With DFT-PBEsol, we obtain for wurtzite AlSb (P63mc, no. 186) (-0.5% biaxial strain in the (11-20) plane) an a of 4.336 Å, a c-axis length of 7.125 Å, a ρ_calc of 4.240 g cm⁻³, an average nearest-neighbor distance of 2.660 Å, a shortest Sb nearest-neighbour distance of 2.660 Å and a distance from antimony to the furthest atom in its first coordination sphere of 2.670 Å. In the lab, unstrained AlSb (F-43m) shows a density of 4.26 g/cm³ (300 K).

Calculations on SiO2 (C2/c, no. 15) with DFT-PBEsol yield a calculated minimum direct band gap of 6.108 eV. In the lab, SiO2 (P42/mnm) shows an optical gap of 8.75 eV (single crystal, 290 K, optical absorption threshold).

With PBE+U, we obtain for Ba2TiVO6 (C2/c) an average volume per atom of 13.1 Å^3/atom.

With PET-OMAD-S+D3(BJ) (machine-learned potential), we obtain for Tl2Ga2Se3Te (P3m1) a second-order elastic constant C44 of 12.85 GPa.

Calculations on Se3Cl2 (P21/c, no. 14) with PBEsol+D3(BJ) yield a conduction-band effective mass of 0.80 m_0.

Calculations on Ge2Ga2O5 (P-3m1, no. 164) with DFT (LDA) yield a conduction-band effective mass of 0.97 m_0.

With HSE06@PBE, we obtain for gray Se (+1% uniaxial strain along [11-20]) a calculated energy band gap of 1.54 eV. In the lab, unstrained Se (P3121) shows a band gap of 1.8 eV (0 K).

With DFT-PBE, we obtain for MgZr2TiBi2 (Immm, no. 71) (+1% biaxial strain in the (001) plane) an a of 4.211 Å, a b of 4.491 Å, a c-axis length of 14.82 Å, a ρ_calc of 7.967 g cm⁻³, an average nearest-neighbor distance of 3.003 Å and a shortest Ti nearest-neighbour distance of 3.078 Å.